Simulation summary

Crystal; Symmetry; expt.; Method; Result
monoclinic AgMnF₄ (silver manganese fluoride); P2₁/c, No. 14; -; r²SCAN; formation energy -2.33 eV per atom
CdBe4Te5; I-4; -; r2SCAN+rVV10; "density 5.32 g/cm³; energy above competing phases 23 meV/atom; cohesive energy 3.38 eV/atom"
Fe2NiPt4Cu; P4mm; -; r²SCAN; "shear modulus 85 GPa; Young's modulus 227 GPa"
monoclinic Bi₃InSe₆ (bismuth indium selenide); Pm, No. 6; Bi1.5In0.5Se3 (alloy, R-3m): band gap = 0.6 eV (film, optical); r2SCAN+rVV10; calculated band gap 0.89 eV